HSE06 hybrid DFT gives orthorhombic PbO2 (plumbic oxide) (space group Pnma) (under uniaxial strain of +3% in the [010] direction, other dimensions fixed) (remark: doubtful) a theoretical smallest direct gap of 0.424 eV.
r2SCAN meta-GGA gives C (space group C2/m) (-1% uniaxial strain along [100]) a largest C–ligand distance in the first coordination shell of 1.586 Å and an average lateral strain of 0.062 %.
HSE06 hybrid DFT gives Sr4AuZn3 (space group Pmm2) (-3% biaxial strain in the (001) plane, other dimensions held) an electronic density of states near the Fermi level (within about 0.2 eV) of 0.668 states/eV per atom and a mean biaxial stress (tension positive) of -2.157 GPa.
GAM predicts that rhombohedral KIn2TiCl6 (space group R3) has an electronic density of states near the Fermi level (within about 0.2 eV) of 0.690 states/eV per atom, a DOS spin polarization near EF of 100 % and a maximum local spin moment of 0.963 μB.
In experiments on unstrained NaMnO2 (C2/m), the ordered moment is 2.92 μB (for Mn). DFT (PBEsol) gives monoclinic NaMnO2 (sodium manganese(III) oxide) (space group P2/c) (under uniaxial strain of -0.75% in the [001] direction) a maximum local spin moment of 3.429 μB, an energy relative to the unstrained structure of 0.258 meV atom⁻¹ and a uniaxial stress (tension positive) of -0.814 GPa.
RPA@PBEsol predicts that tetragonal MnGa2 (space group P4/mmm) (remark: doubtful: it includes the strain energy of another functional's geometry) has a formation energy from the elements of -0.20 eV atom⁻¹.
r2SCAN meta-GGA predicts that Fe5Ga (space group C2/m) (no spin) has a crystallographic density Dx of 9.177 g/cc and an avg. NN distance rNN of 2.377 Å.
DFT (PBEsol) gives monoclinic LaPtAu2 (space group C2/c) an electronic density of states near the Fermi level (within about 0.2 eV) of 0.439 states/eV per atom.
DFT (PBEsol) predicts that rhombohedral Rb2Sn2O3 (space group R-3m) has a softest optical mode frequency at q = 0 (negative if unstable) of 44.17 cm-1.
r2SCAN+D3(BJ) predicts that WSBr4 (space group P-1) (remark: doubtful) has a directionally averaged hole effective mass (harmonic mean) of 1.933 mₑ.
r2SCAN+D3(BJ) predicts that C10H6O2 (space group P-1) has a directionally averaged hole effective mass (harmonic mean) of 1.631 mₑ.
DFT (PBEsol) gives rhombohedral Cu2Cr3TaS8 (space group R-3m) (120° spin structure) a magnetic moment per atom of 0.00 μB/atom.
WC predicts that Pb3MoO6 (space group C2/m) has a directionally averaged hole effective mass (harmonic mean) of 0.595 mₑ.
HSE06 hybrid DFT predicts that Cu2ZnSi2 (space group C2/m) (+2% biaxial strain in the (001) plane) (remark: doubtful) has an energy relative to the unstrained structure of 6.331 meV atom⁻¹.
GAM predicts that tetragonal AgPS2 (space group P4mm) (remark: without LO-TO splitting) has a maximum zone-center phonon frequency (no LO-TO splitting) of 581 cm-1.
PET-OMat-S (machine-learned potential) predicts that monoclinic HfNi3Si4 (space group Pm) (biaxially strained by -1.5% in the (010) plane) has a cell volume per atom of 13.7 Å³ per atom.
DFT-LDA predicts that tetragonal ordered PbSe0.5S0.5 (space group P4/mmm) (biaxially strained by +0.75% in the (001) plane) has a cell volume per atom of 26.6 Å³ per atom.
PBEsol+DMFT predicts that monoclinic W2VS3Se3 (space group Cm) has a largest lasting magnetic moment of any d shell in the paramagnetic regime of 0.342 μB, a largest unscreened (instantaneous) d-shell local moment of 1.818 μB and a ratio of the quasiparticle effective mass to the band mass of 1.238.
r2SCAN meta-GGA predicts that hexagonal Bi2Ge3O9 (space group P63/m) (biaxially strained by +1.5% in the (0001) plane) has an energy relative to the unstrained structure of 1.719 meV atom⁻¹ and a mean biaxial stress (tension positive) of 1.447 GPa.
DFT (PBEsol) gives trigonal Fe3Al2Ge (space group P-3m1) a cell volume per atom of 11.4 Å³ per atom.
PET-OMat-S+D3(BJ) (machine-learned potential) gives K2SiBr6 (space group I4/m) an elastic stiffness constant C44 of 6.21 GPa, a Poisson's ratio (Voigt–Reuss–Hill average) of 0.333, a vL (polycrystal) of 2.544 km/s, a polycrystalline shear wave velocity of 1.273 km/s and a Debye characteristic temperature from elastic data of 137.4 K.
rev-vdW-DF2 gives Ga4TeS3 (space group P1) a theoretical E_gap of 0.91 eV.
DFT (PBEsol) predicts that orthorhombic NiGeO3 (space group Cmcm) has a cell volume per atom of 9.5 Å³ per atom.
rVV10 predicts that C2H2BClF3N (space group P-1) (at 0.5 GPa) (remark: doubtful) has a directionally averaged hole effective mass (harmonic mean) of 4.021 mₑ.
r2SCAN meta-GGA gives Ba2Hf13O22 (space group Cmce) (remark: doubtful) a formation energy from the elements of -3.17 eV atom⁻¹.
HSE03 gives monoclinic C6H7NO3 (space group P21/m) (1.5 GPa) an effective mass of electrons of 2.45 mₑ.
HSE06+D3(BJ) gives orthorhombic Lu2SeO5 (space group Aem2) a cell volume per atom of 13.5 Å³ per atom.
DFT (PBEsol) predicts that monoclinic Y2Co2CIn2 (space group C2/m) has a theoretical E_gap of 0.00 eV.
PET-OMAD-S (machine-learned potential) predicts that hexagonal NbB2 (niobium diboride) (space group P63/mmc) has a cell volume per atom of 9.7 Å³ per atom.
DFT-LDA predicts that Mn3SnGe2 (space group P6/mmm) has a B0 of 153 GPa.
SevenNet-l3i5 (machine-learned potential) predicts that hexagonal ErAgSi (space group P-62m) has a formation energy from the elements of -0.60 eV atom⁻¹.
r2SCAN+SOC gives monoclinic Ga2As2Se3Te3 (space group P2/m) an electronic density of states near the Fermi level (within about 0.2 eV) of 0.348 states/eV per atom.